First-principles data

3R-Ni7La2 / r2SCAN meta-GGA / magnetic moment per atom: 0.15 μ_B/atom [expt.: Ni7La2 (P63/mmc): saturation moment per atom = 0.06778 μB (polycrystal, in a saturating field, 5 K, magnetisation to 9 T)]